{"compound": "PbSiSn", "space_group": "P3m1", "method": "PBEsol", "volume [Å³/atom]": 26}
{"compound": "hexagonal Co2Ge", "system": "under an applied pressure of 20 GPa", "method": "r2SCAN", "density of states within about 0.2 eV of the Fermi level [states/eV per atom]": 0.812}
{"compound": "GaSn", "space_group": "P6_3/mmc", "method": "PBEsol", "theoretical band gap [eV]": 0.0}
{"compound": "Fe3TlTe3", "space_group": "P63/m", "method": "TPSS", "remark": "doubtful: it includes the strain energy of another functional's geometry", "formation energy [eV/atom]": -0.1}
{"compound": "Ga3InS2Se2", "space_group": "P3m1", "method": "TPSS", "remark": "doubtful: it includes the strain energy of another functional's geometry", "formation energy [eV/atom]": -0.6}
{"compound": "Bi3GeSbSe7", "space_group": "P3m1", "method": "optB88-vdW", "remark": "doubtful: the gap is so narrow that the bands may be inverted", "mean electron effective mass [m_e]": 0.13}
{"compound": "cubic Laves phase MgZn2", "method": "PBEsol", "volume [Å³/atom]": 16, "measured": "MgZn2 (P63/mmc): volume 16.23 Å³/atom (diffraction)"}
{"compound": "CdS4Zn3", "space_group": "P3m1", "system": "(0001) biaxial strain, ε = -1.5%", "method": "PBEsol", "strain normal to the (0001) plane [%]": 1.044}
{"compound": "GeMg4O8Sn", "space_group": "P2/m", "method": "PBEsol", "mean electron effective mass [m_e]": 0.31}
{"compound": "SnSi7", "space_group": "P-43m", "system": "+1.5% uniaxial strain along [110], other dimensions held", "method": "HSE06@PBE", "theoretical smallest direct gap [eV]": 0.690}
{"compound": "CdMgTe4Zn2", "space_group": "Pm", "system": "(001) biaxial strain, ε = -2.25%", "method": "PBE", "mean electron effective mass [m_e]": 0.10}
{"compound": "AgLaNi", "space_group": "P-62m", "method": "PET-OMat-S (machine-learned potential)", "remark": "without LO-TO splitting", "highest zone-center phonon frequency [cm-1]": 189}
{"compound": "Ga2InO6Sc", "space_group": "R3", "system": "ordered R3 structure with 100% unlike-atom pairs", "method": "PET-OMat-S+D3(BJ) (machine-learned potential)", "volume [Å³/atom]": 11}
{"compound": "Ba2FeO6Ta", "space_group": "P4/mmm", "system": "uniaxial [100] strain of +2.4%", "method": "PBE", "remark": "not the ground state", "net magnetic moment [μB/atom]": 0.4}
{"compound": "Mn3O4", "space_group": "Fdd2", "system": "uniaxial [001] strain of -2.4%", "method": "PBEsol", "longest distance from Mn to its first shell of neighbours [Å]": 1.987, "mean transverse strain [%]": 0.957}
{"compound": "Mo2ScV", "space_group": "P2/m", "system": "(010) biaxial strain, ε = +1.5%", "method": "revPBE", "density of states within about 0.2 eV of the Fermi level [states/eV per atom]": 1.063, "mean Fermi velocity [10⁵ m/s]": 3.524, "energy relative to the unstrained cell [meV/atom]": 4.061, "mean in-plane stress, positive in tension [GPa]": 2.528}
{"compound": "GaAlAsSb", "space_group": "P3m1", "method": "LDA", "elastic constant C33 [GPa]": 135.3, "elastic constant C44 [GPa]": 28.11}
{"compound": "VNiSi", "space_group": "F-43m", "method": "LDA", "net magnetic moment [μB/atom]": 0.2}
{"compound": "PbWSe4", "space_group": "I41/a", "method": "PBEsol", "lowest optical phonon at the zone centre (negative if imaginary) [cm⁻¹]": 21.13}
{"compound": "AgZr3", "space_group": "Pm-3m", "method": "PBEsol", "remark": "without LO-TO splitting", "highest zone-center phonon frequency [cm-1]": 198}
{"compound": "O5Ta2", "space_group": "Pmm2", "method": "LDA", "volume [Å³/atom]": 12, "measured": "O5Ta2 (Pmmm): volume 12.73 Å³/atom (diffraction)"}
{"compound": "Ga2O6Zn3", "space_group": "R3m", "system": "(0001) biaxial strain, ε = -1%", "method": "MACE-MPA-0 (machine-learned potential)", "energy relative to the unstrained cell [meV/atom]": 2.099, "mean in-plane stress, positive in tension [GPa]": -2.948}
{"compound": "AsLi2PZn2", "space_group": "R3m", "system": "(0001) biaxial strain, ε_∥ = +3.6%, ε_⊥ = 0", "method": "HSE06@PBE", "theoretical band gap [eV]": 1.3}
{"compound": "C5Hf2NbTa2", "space_group": "R-3m", "system": "(0001) biaxial strain, ε = -1%", "method": "optB88-vdW", "density of states within about 0.2 eV of the Fermi level [states/eV per atom]": 0.268}
{"compound": "Ag2S", "space_group": "Cmcm", "system": "uniaxial [100] strain of -1.5%", "method": "PBEsol", "energy relative to the unstrained cell [meV/atom]": 0.376, "uniaxial stress, positive in tension [GPa]": -0.489}
{"compound": "CoMg2", "space_group": "P-3m1", "method": "r2SCAN", "theoretical band gap [eV]": 0.0}
{"compound": "HfGe3O8", "space_group": "Immm", "method": "HSE06", "theoretical band gap [eV]": 3.6}
{"compound": "RhPtCo3Al10", "space_group": "Pm", "system": "+2.25% biaxial strain in the (001) plane", "method": "PET-OMAD-S (machine-learned potential)", "volume [Å³/atom]": 16}
{"compound": "BaO6Sb2", "space_group": "P-31m", "system": "(11-20) biaxial strain, ε_∥ = -3.6%, ε_⊥ = 0", "method": "PBEsol", "lowest optical phonon at the zone centre (negative if imaginary) [cm⁻¹]": 104.8, "mean electronic relative permittivity": 3.519, "long-wavelength refractive index (mean over directions)": 1.876}
{"compound": "BiSbSeTe2", "space_group": "Imm2", "method": "PBEsol", "lattice constant a [Å]": 4.371, "lattice constant b [Å]": 6.146, "lattice constant c [Å]": 22.13, "density [g/cm³]": 7.429, "mean distance to the nearest neighbour [Å]": 3.032}
{"compound": "Ni9Ga3C", "space_group": "P4/mmm", "method": "PBE", "formation energy [eV/atom]": -0.2}
{"compound": "AgCuLi2S2", "space_group": "P-6m2", "method": "PBEsol", "volume [Å³/atom]": 16}